Computed values

Task: estimate the vdW-DF3-opt2 result for TiS2 (R-3m).
Answer: volume per atom 20.4 Å^3/atom
Experimentally, TiS2 (C2/m) has a volume of 39.12 Å³/atom (diffraction).

Task: estimate the PBEsol result for RaSrHf2O6 (Cmcm).
Answer: volume per atom 14.2 Å^3/atom